DFT results

Crystal; Space group; Case; lab value; Functional; Remark; Result
anticotunnite lithium oxide; -; -; Li2O (Fm-3m): band gap 8.0 eV (single crystal); HSE06; -; "computed largest Eg near the Fermi energy 7.507 eV; computed ε(lowest unoccupied) − ε(highest occupied) 7.507 eV"
Ag2ZnSiO4; Pc, no. 7; iridium substitutional on silver (Ir_Ag) (site 2 of 2), on 1 of 8 sublattice sites; -; r2SCANh; -; "computed largest Eg near the Fermi energy 1.292 eV; computed ε(lowest unoccupied) − ε(highest occupied) 1.292 eV"
ZnHfN2; P3m1; Si substituting for N (6-fold site), 1 in 18; -; HSE06; -; "computed largest Eg near the Fermi energy 1.008 eV; computed ε(lowest unoccupied) − ε(highest occupied) 0.932 eV; total magnetization of the cell 1 μ_B; largest local spin magnetic moment μ_spin 0.225 μ_B"
In7Te10; R32; Ti substituting for In (site 1 of 3), 1 in 14; -; PBEsol; doubtful; computed largest Eg near the Fermi energy 0.389 eV
Li2Ag2TiS4 (lithium silver titanium sulfide); I-42m, no. 121; vanadium substitutional on titanium, on 1 of 4 sublattice sites; -; RS-DDH; -; "computed largest Eg near the Fermi energy 2.259 eV; computed ε(lowest unoccupied) − ε(highest occupied) 2.259 eV; total magnetization of the cell 1 μ_B; largest local spin magnetic moment μ_spin 0.976 μ_B"
AlZn7S5Te3; P1, no. 1; distant pair; -; HSE06; -; "computed largest Eg near the Fermi energy 1.730 eV; computed ε(lowest unoccupied) − ε(highest occupied) 0.000 eV"
Hf3S3Se2Te; -; neutral Hf vacancy (next to 5 S and 1 Se) in a sheet, 27-atom cell; -; HSEsol; -; "computed largest Eg near the Fermi energy 1.552 eV; computed ε(lowest unoccupied) − ε(highest occupied) 1.552 eV"
magnesium orthogermanate; Fd-3m, no. 227; iron substitutional on magnesium (Fe_Mg), on 1 of 16 sublattice sites; Mg2GeO4 (spinel, Fd-3m): optical gap 5.1 eV (film, spectroscopic ellipsometry); rSCAN; doubtful; computed largest Eg near the Fermi energy 1.361 eV
CuSiF6; P-1; O substituting for F (site 1 of 3), 4.17% O; -; RS-DDH; -; "computed largest Eg near the Fermi energy 4.876 eV; computed ε(lowest unoccupied) − ε(highest occupied) 4.876 eV; total magnetization of the cell 5 μ_B; largest local spin magnetic moment μ_spin 0.878 μ_B"
RbClF; I4/mmm, no. 139; neutral interstitial fluorine (F_i), 30-atom supercell; -; B1WC; -; "computed largest Eg near the Fermi energy 3.529 eV; computed ε(lowest unoccupied) − ε(highest occupied) 0.883 eV; total magnetization of the cell 1 μ_B; largest local spin magnetic moment μ_spin 0.538 μ_B"
MgZn2Te3 (magnesium zinc telluride); I-4m2, no. 119; neutral magnesium-on-zinc antisite (Mg_Zn), 30-atom supercell; -; GW (G0W0 from r2SCAN); -; "computed largest Eg near the Fermi energy 2.835 eV; computed ε(lowest unoccupied) − ε(highest occupied) 2.835 eV"
FeSi-type RuSi; P213; -; band gap 0.26 eV (electrical transport); HSE06; -; "computed largest Eg near the Fermi energy 0.781 eV; computed ε(lowest unoccupied) − ε(highest occupied) 0.781 eV"
CaBiO3; R3; -; -; PBEsol+D3(BJ); -; "computed largest Eg near the Fermi energy 1.832 eV; computed ε(lowest unoccupied) − ε(highest occupied) 1.832 eV"
Ge3Si5; I-42m, no. 121; arsenic substitutional on germanium (As_Ge) (site 1 of 2), on 1 of 24 sublattice sites; -; HSE06; -; "computed largest Eg near the Fermi energy 1.004 eV; computed ε(lowest unoccupied) − ε(highest occupied) 0.000 eV"
RbKI2O6; Pm, no. 6; neutral hydrogen interstitial (H_i), 30-atom supercell; -; SCAN+rVV10; -; "computed largest Eg near the Fermi energy 3.122 eV; computed ε(lowest unoccupied) − ε(highest occupied) 3.122 eV"
SnGeO4; Pmmm, no. 47; antimony substitutional on tin (Sb_Sn) (site 2 of 2), on 1 of 6 sublattice sites; -; PBEsol+D3(BJ); -; "computed largest Eg near the Fermi energy 0.538 eV; computed ε(lowest unoccupied) − ε(highest occupied) 0.000 eV"